Calculated properties

Within PBEsol, AgAlS$_2$ (space group P6$_3$/mmc, no. 194) is found to have a volume of 19.3 A^3/atom. In experiments on AgAlS2 (P3m1), the volume is 18.14 Å³/atom (diffraction).
Within PBEsol, W$_2$NbMo (space group P$\bar{1}$, no. 2) is found to have a polycrystalline longitudinal sound velocity of 5.539 km/s, a S-wave velocity of the polycrystalline material of 2.942 km/s and a θ$_D$^el of 388.8 K.
ScGaN$_2$ (space group P3m1, no. 156) ([1$\bar{1}$00] axis strained uniaxially by -1.5%) was studied in HSE06, where its calculated electronic band gap equals 3.45 eV.
Within rSCAN, HfNbC$_2$ (space group R$\bar{3}$m, no. 166) (under biaxial strain of +2% in the (11$\bar{2}$0) plane) is found to have a calculated electronic band gap of 0.00 eV.